DFT results

cubic Si4GeC3 (space group P-43m, No. 215), neutral Si_C defect, 32 atoms/cell by DFT (PBEsol) → density of electronic states g(E) within roughly 0.4 eV on either side of the Fermi level 0.126 states/eV per atom
tetragonal Co2HfSi2 (space group I4/mmm, No. 139) by DFT-LDA → density of electronic states g(E) within roughly 0.4 eV on either side of the Fermi level 0.561 states/eV per atom
tetragonal SnGeO4 (space group I4_1md, No. 109) by TPSS → formation energy per atom -1.7 eV atom⁻¹
tetragonal MnFe2Pt4Ni5 (space group P4mm, No. 99) by PET-OMat-S (machine-learned potential) → Hill shear modulus 98.47 GPa, Hill Young's modulus E_H 250.3 GPa, elastic stiffness c11 279.8 GPa, elastic stiffness c12 136.2 GPa, elastic stiffness c13 142.0 GPa, elastic stiffness c33 241.8 GPa
triclinic SnPbGe2F8 (space group P1, No. 1) by SevenNet-l3i5 (machine-learned potential) (remark: doubtful: it includes the strain energy of another functional's geometry) → formation energy per atom -2.3 eV atom⁻¹
monoclinic KFeTe2 (space group C2/c, No. 15), biaxially strained by +3% in the (010) plane by DFT (PBEsol) → maximum local spin moment 2.945 Bohr magnetons
rhombohedral Al2InGaO6 (space group R3, No. 146) by SevenNet-l3i5 (machine-learned potential) → elastic stiffness c44 87.45 GPa, maximum zone-centre phonon frequency ω_max of the modelled cell 681.0 1/cm, Poisson's ratio (Hill) 0.282, polycrystalline longitudinal elastic wave velocity v_l 7.647 km s⁻¹, transverse sound velocity v_t of the polycrystalline aggregate 4.216 km s⁻¹, θ_D^el 649.0 K
Mo3GeSi5 (space group Fmm2), neutral Si vacancy (next to 3 Ge, 5 Mo and 2 Si), 27-atom cell by DFT (r2SCAN) → mean outward relaxation of the nearest neighbours around the defect 0.006 Å, maximum atomic displacement in the host lattice 0.151 Å
hexagonal tungsten disulfide (WS2) (space group P6_3/mmc, No. 194), isolated sheet, 2L by DFT-LDA → ionization potential (IP) 5.5 eV [expt.: WS2 (R3m): ionisation energy 5.74 eV (film, 1 layer)]
hexagonal SnReS4 (space group P-6m2, No. 187), I_S defect (next to 3 Re), sublattice concentration 1/16 by DFT (PBE) (remark: doubtful: it includes the strain energy of another functional's geometry) → energy of substitution 1.4 eV
CoPtGeSi (space group Pmc21) by PET-OMat-S (machine-learned potential) → lowest zone-centre optic mode frequency (negative when imaginary) 87.04 1/cm
monoclinic In3Se2S (space group Cm, No. 8), isolated sheet, thickness 1 layer by PBE+D3(BJ) → formation energy per atom -0.4 eV atom⁻¹
GaAl2P2N (space group Imm2), (100) surface, 9.0 Å film by AM05 (remark: doubtful: it includes the strain energy of another functional's geometry) → specific surface energy 0.9 J/m2
trigonal Ge7Si (space group P3m1, No. 156) by DFT (r2SCAN) → computed width of the largest electronic gap close to E_F 0.416 eV, computed occupied-unoccupied gap 0.416 eV
hexagonal WMoN2 (space group P6_3/mmc, No. 194), neutral Mo_W defect, 32 atoms/cell by DFT (PBEsol) (remark: doubtful: the average over energy may be far from the value at the Fermi level itself, and can even change the other way) → density of electronic states g(E) within roughly 0.4 eV on either side of the Fermi level 0.387 states/eV per atom
In2Bi (space group P63/mmc), neutral In vacancy (11-fold site), 36-atom cell, In-rich by DFT-LDA → formation energy 0.5 eV